DFT results

Formula; Space group; System; Theory; Theoretical band gap Eg [eV]; measured
Cd3SeTe2; I4/mmm, No. 139; -; WC; 0.00; -
B2 TiPd; Pm-3m, No. 221; at 5 GPa; DFT (PBEsol); 0.00; -
Ti-Mn-Pd-Cd compound TiMnPdCd; Pmmm, No. 47; +0.75% biaxial strain in the (010) plane; PBEsol+DMFT; 0.00; -
Ni2Nb2Si3Ge; P4mm, No. 99; -; HSE06 hybrid DFT; 0.00; -
Sr-Li-Pd compound Sr3LiPd3; Cmcm, No. 63; +1.8% shear strain between [010] and [100]; HSE06 hybrid DFT; 0.00; -
As2Sb2Se3Te3; Imm2, No. 44; -; AM05; 0.00; -
beryllium mercury zinc telluride (Be2HgZn2Te5); I-4m2, No. 119; -; HSE06 hybrid DFT; 2.05; -
molybdenum tin sulfide (Mo2SnS6); P-3m1, No. 164; on the lattice of Zr2SnS6; HSE06 hybrid DFT; 0.00; -
Ti-W compound Ti4W5; P-3m1, No. 164; +2% biaxial strain in the (10-10) plane; optB88-vdW; 0.00; -
niobium titanium tin sulfide (NbTiSnS6); P3m1, No. 156; -; r2SCAN+rVV10; 0.00; -
lead zirconium selenide (PbZrSe3); Pnma, No. 62; -; GLLB-SC; 1.81; -
potassium tin arsenide (KSnAs); P63mc, No. 186; -1% biaxial strain in the (10-10) plane; HSE06@PBE; 0.69; unstrained KSnAs (P63mc): band gap = 0.65 eV (powder, diffuse reflectance)
Zr4Cu4Si3Ge; Pm; on the lattice of Zr4Ir4Si3Ge; r2SCAN+rVV10; 0.00; -
Al5N2As3; R3m, No. 160; on the lattice of Ga5N2As3; SCAN; 0.00; -
Au2Ag2Ga; P4/mbm; -3% uniaxial strain along [110]; AM05; 0.00; -
barium bismuth selenide (BaBi2Se6); P-31m, No. 162; -; HSE06 hybrid DFT; 0.00; -